Computed values

Compound, Space group, measured, Functional, Volume per atom [Å^3/atom]
tetragonal I (elemental iodine), "I4/mmm, #139", I (Cmce): volume 42.63 Å³/atom (diffraction), rev-vdW-DF2, 37.9
BaSrSn4O6, Amm2, -, PBEsol, 19.3